Computed values

Co2NbMoSi4 (P-4m2) | WC | calculated VBM–CBM gap: 0.00 eV
NaCl-type InP, under uniaxial strain of +1.6% in the [110] direction | HSE03 | calculated VBM–CBM gap: 0.00 eV; vs experiment: unstrained InP (phase not stated): band gap = 1.34 eV (ion-implanted)
MoO3-II | rev-vdW-DF2 | calculated VBM–CBM gap: 1.76 eV; vs experiment: MoO3 (Pnma): band gap = 2.8 eV (powder, diffuse reflectance)
Al2GaSe3 (C2/m), same cell size and shape as GaAl2Te3 | r2SCANh | calculated VBM–CBM gap: 1.99 eV
C6H10INO2 (P-1), pressure: 4 GPa | HSE06+D3(BJ) | calculated VBM–CBM gap: 5.01 eV
Ta2O5 (C2/m), uniaxial [001] strain of +2.4%, laterally clamped | evGW@r2SCAN | calculated VBM–CBM gap: 6.02 eV; vs experiment: unstrained Ta2O5 (phase not stated): band gap = 4.2 eV (300 K)
Bi2Se3 (R-3m), pressure: 2 GPa | HSE06 hybrid DFT | calculated VBM–CBM gap: 0.00 eV; vs experiment: Bi2Se3 (rhombohedral, R-3m) at ambient pressure: band gap = 0.3 eV (single crystal)
Al8Fe4La (I4/mmm), ISPIN = 1 | DFT-LDA | calculated VBM–CBM gap: 0.00 eV
MoTaTi2C3 (P-1), P-1 ordering, 80% unlike pairs | HSE06 hybrid DFT | calculated VBM–CBM gap: 0.00 eV
C4H16Cl4FeN2 (P21/c), at 1 GPa | DFT-LDA | calculated VBM–CBM gap: 0.00 eV
AlB2N2P (P3m1), pressure: 4 GPa | ωB97X | calculated VBM–CBM gap: 5.56 eV
Re4WTi5 (P4/mmm), pressure: 4 GPa | HSE06 hybrid DFT | calculated VBM–CBM gap: 0.00 eV
NaAgO2 (Pmmm) | GW (G₀W₀@r2SCAN) | calculated VBM–CBM gap: 1.99 eV
NiVZr2Ge2 (P-4m2) | MS-PBEl | calculated VBM–CBM gap: 0.00 eV
Pb7SnS6Se2 (C2/m) | r2SCAN meta-GGA | calculated VBM–CBM gap: 0.50 eV
Mg4STe3 (R3m) | WC | calculated VBM–CBM gap: 1.72 eV
Fe2PdTe4 (C2/m) | HSE06 hybrid DFT | calculated VBM–CBM gap: 0.00 eV
AuRhO2 (P63/mmc) | r2SCANh | calculated VBM–CBM gap: 1.45 eV
Y2SnTe4 (Cm) | HSE06 hybrid DFT | calculated VBM–CBM gap: 1.12 eV
Cs2CuTe2 (C2/m) | r2SCAN meta-GGA | calculated VBM–CBM gap: 0.00 eV
C18H10Cl2Sb2 (P2_1/c) | HSE06+D3 | calculated VBM–CBM gap: 3.48 eV
Sr5N2Se2 (C2/m), at 4 GPa | N12-SX | calculated VBM–CBM gap: 1.65 eV
SC16 GaAs, under biaxial strain of +0.8% in the (001) plane | r2SCAN meta-GGA | calculated VBM–CBM gap: 0.00 eV; vs experiment: unstrained GaAs (ZnS type, F-43m): band gap = 1.35 eV (298 K)
NiCo6Ag (P4/mmm) | PBEsol+DMFT | calculated VBM–CBM gap: 0.00 eV